Computed values

Compound & Space group & Case & Method & Remark & Result & measured \\
\hline
HgPb$_2$Sn$_2$Te$_5$ & Imm2, orthorhombic & - & r²SCAN & - & D$_{calc}$ 7.625 g cm⁻³; average nearest-neighbor distance 3.153 Å; unit-cell edge length a 4.506 Å; b 6.373 Å; lattice parameter c 22.61 Å; mean distance between the mercury site and the 6 closest atoms 3.156 Å & - \\
NiO & R-3m & - & LDA & - & maximum spin magnetic moment on a single atom 1.200 μ_B & ordered moment = 1.8 μB (NaCl type, rhombohedrally distorted, for Ni) \\
C40 TaSi$_2$ & - & - & SCAN+rVV10 & - & mean density of states in a window of roughly ±0.2 eV centred on E$_F$ 0.337 states/eV per atom & - \\
ordered GaP$_{0.8}$Sb$_{0.2}$ & R3m, rhombohedral & at 4.5 GPa & HISS+SOC & - & volume per atom 20.5 A^3/atom & - \\
BaAgBi & P-6m2, hexagonal & - & GGA-PBEsol & - & mean density of states in a window of roughly ±0.2 eV centred on E$_F$ 0.186 states/eV per atom; average electron speed at the Fermi level 2.688 10⁵ m/s; Hill shear modulus 22.42 GPa; Young's modulus (Voigt–Reuss–Hill average) 56.74 GPa; elastic constant C$_{11}$ 91.27 GPa; elastic constant C$_{12}$ 40.61 GPa & - \\
HfZr$_2$ & P6/mmm, hexagonal & -1% biaxial strain in the (0001) plane & AM05 & - & volume per atom 21.5 A^3/atom & - \\
Sc5Co4Ni & P4/mmm & +0.8% uniaxial strain along [100] & rMS-RPBEl & - & mean density of states in a window of roughly ±0.2 eV centred on E$_F$ 0.432 states/eV per atom; spin polarization near the Fermi level 28.69 %; maximum spin magnetic moment on a single atom 1.012 μ_B & - \\
Y$_2$Rh$_6$BC & Fm-3m, cubic & - & r²SCAN & - & compression modulus 204 GPa & - \\
HfPd$_2$Ni & I4/mmm, tetragonal & - & PET-OMat-S (machine-learned potential) & - & elastic constant C$_{44}$ 88.32 GPa; ν$_{VRH}$ 0.320; longitudinal sound velocity v$_l$ (polycrystalline) 4.667 km s⁻¹; transverse sound velocity v$_t$ of the polycrystalline aggregate 2.401 km s⁻¹; θ$_D$ from elastic constants 323.1 K & - \\
Zn$_5$NiO$_6$ & C2/m, monoclinic & +1.5% shear strain between [100] and [010] & HSE & - & net spin moment 0.17 Bohr magnetons per atom & - \\
MgRhZnGa & F-43m & - & HSE & - & theoretical energy gap 0.00 eV & - \\
TiW$_2$CN$_2$ & Amm2, orthorhombic & - & HSE & - & theoretical energy gap 0.00 eV & - \\
CsCa$_2$TaO$_5$ & Immm, orthorhombic & - & CAM-B3LYP & - & θ$_D$ from elastic constants 436.0 K & - \\
monoclinic wolframite ScNbO$_4$ & - & +2% biaxial strain in the (001) plane & HSE06+BSE & - & binding energy of the lowest Q = 0 exciton 0.642 eV; E$_{opt}$ (first bright exciton) 4.590 eV; index of refraction at 589 nm (excitons included) 2.343 & - \\
In$_5$Ga$_2$P$_3$Bi$_4$ & R3m, rhombohedral & - & GGA-PBEsol & without LO-TO splitting & top zone-centre optical mode 303 1/cm & - \\
ottemannite (Sn2S3) & Pnma & +1% uniaxial strain along [010] & TASK & - & theoretical E$_g$^dir 1.601 eV & - \\
hexagonal La$_2$O$_3$ & P-3m1, trigonal & - & r²SCAN & without LO-TO splitting & top zone-centre optical mode 441 1/cm & highest zone-centre phonon = 408 cm⁻¹ (single crystal, Raman spectroscopy) \\
CdNiC$_2$O$_6$ & R-3, rhombohedral & -2% biaxial strain in the (0001) plane & r²SCAN & without LO-TO splitting & top zone-centre optical mode 1435 1/cm & - \\
In3AlN3Sb & Pmm2 & - & r²SCAN & - & E$_{form}$ -0.06 eV per atom & - \\
ordered Rh$_3$As$_{0.5}$P$_{1.5}$ & Fmm2, orthorhombic & - & r²SCAN & doubtful: the cell and its end members may not have kept one structure & energy relative to the composition-weighted average of Rh$_3$P$_2$ and Rh$_3$As$_2$ in their P-4m2 forms 0.988 meV per atom & - \\
RbLiGeF$_6$ & P312, trigonal & - & evGW@r²SCAN & - & theoretical E$_g$^dir 12.65 eV & - \\
TaCu$_3$ & P4/mmm, tetragonal & - & LDA & - & volume per atom 12.5 A^3/atom & - \\
Ba$_2$Bi$_3$ & Immm, orthorhombic & -2% biaxial strain in the (001) plane & HSE & - & mean density of states in a window of roughly ±0.2 eV centred on E$_F$ 0.330 states/eV per atom; strain energy E$_s$ 8.778 meV per atom; average of the two in-plane principal stresses (tension taken as positive) -1.898 GPa & - \\
BSe & Fm-3m, cubic & - & r²SCAN+rVV10 & - & volume per atom 12.9 A^3/atom & - \\
TaAuCuZn & F-43m, cubic & - & rMS-RPBEl & - & E$_{form}$ 0.02 eV per atom & - \\
InMoO$_4$F & C2/m, monoclinic & at 1.5 GPa & GGA-PBEsol & - & ⟨ε$_∞$⟩ 3.215; orientationally averaged refractive index in the long-wavelength limit 1.793 & - \\
hcp Cd & - & -0.75% uniaxial strain along [11-20] & r²SCAN & - & D$_{calc}$ 8.502 g cm⁻³; average nearest-neighbor distance 2.954 Å; shortest Cd nearest-neighbour distance 2.954 Å & unstrained Cd (distorted hcp, P63/mmc): density = 8.64 g/cm³ \\
Co$_4$Ni & Immm, orthorhombic & - & r²SCAN & without LO-TO splitting & top zone-centre optical mode 255 1/cm & - \\
Mn$_2$N & P6$_3$/mmc, hexagonal & +2.4% biaxial strain in the (0001) plane & HSE12s & without LO-TO splitting & top zone-centre optical mode 630 1/cm & - \\
TiTe3 & P4/mmm & - & r²SCAN & - & mean density of states in a window of roughly ±0.2 eV centred on E$_F$ 0.478 states/eV per atom; spin polarization near the Fermi level 45.77 %; maximum spin magnetic moment on a single atom 1.833 μ_B & - \\
TiPdGeSi & Pmn21 & - & HSE & - & compression modulus 135 GPa & - \\
GaAl4As2Bi3 & I-4m2 & - & TM & - & E$_{form}$ 0.05 eV per atom & - \\